Calculated properties

K2MgPd2 (space group P-1)
functional: r²SCAN
volume per atom: 40.1 Å³ per atom

Na2S2 (space group Cmce)
functional: r²SCAN
volume per atom: 22.5 Å³ per atom
observed: Na2S2 (R-3m): volume 26.23 Å³/atom (diffraction)